Benchmark for C4H5IN4O2 (P-1)

### Volume
| source | value | notes |
|---|---|---|
| expt. | 12.10 Å³/atom | 150 K, diffraction |
| r2SCAN+rVV10 | 11.45 Å³/atom | calculated |